Calculations on Cd4ZnTe5 (space group R3m) with G0W0 from r2SCAN yield a calculated band gap by G0W0 of 1.78 eV. In experiments on Cd0.8Zn0.2Te (alloy, F-43m), the optical gap is 1.57 eV (300 K, transmission cut-on energy, optical transmission). Calculations on InBa$_{2}$O$_{3}$F (space group No. 129) with G0W0 from r2SCAN yield a calculated band gap by G0W0 of 4.32 eV. In the lab, InBa2O3F (P4/nmm) shows a band gap of 4.28 eV (powder, diffuse reflectance). Calculations on AlGePo (space group R-3m) with G0W0 from r2SCAN yield a calculated band gap by G0W0 of 0.77 eV. With G0W0 from r2SCAN, we obtain for zircon-type tantalum borate a calculated band gap by G0W0 of 5.68 eV. With G0W0 from r2SCAN, we obtain for LiAlO2 (space group P41212) a calculated band gap by G0W0 of 8.29 eV. Calculations on Ca4Bi2O (space group I4/mmm) with G0W0 from r2SCAN yield a calculated band gap by G0W0 of 1.98 eV. Calculations on Ga2O3 (space group Cc) with G0W0 from r2SCAN yield a calculated band gap by G0W0 of 4.82 eV. Experimentally, Ga2O3 (monoclinic, C2/m) has a band gap of 4.9 eV. With G0W0 from r2SCAN, we obtain for PbCa$_{2}$Si$_{3}$O$_{9}$ (space group No. 2) a calculated band gap by G0W0 of 7.04 eV. Calculations on Al2GeSe (space group I-42d) with G0W0 from r2SCAN yield a calculated band gap by G0W0 of 2.10 eV. Calculations on Ta$_{3}$TeI$_{3}$Br$_{4}$ (space group No. 156) with G0W0 from r2SCAN yield a calculated band gap by G0W0 of 1.45 eV. Calculations on lithium cyanide (space group No. 62) with G0W0 from r2SCAN yield a calculated band gap by G0W0 of 9.46 eV. Calculations on HgC4N2H14Br4 (space group P21/c) with G0W0 from r2SCAN yield a calculated band gap by G0W0 of 3.46 eV. Calculations on sodium lead sulfide (Na$_{2}$Pb$_{3}$S$_{4}$) (space group No. 166) with G0W0 from r2SCAN yield a calculated band gap by G0W0 of 1.67 eV. Calculations on chalcopyrite magnesium germanium arsenide with G0W0 from r2SCAN yield a calculated band gap by G0W0 of 1.59 eV. Calculations on HgGa4Sb4Te (space group R3m) with G0W0 from r2SCAN yield a calculated band gap by G0W0 of 0.46 eV. Calculations on GeSe3 (space group P21/m) (against: water) with G0W0 from r2SCAN yield a calculated band gap by G0W0 of 0.50 eV. Experiment gives GeSe3 (amorphous) an optical gap of 2.12 eV (film, evaporated, annealed at 250 C, Tauc plot).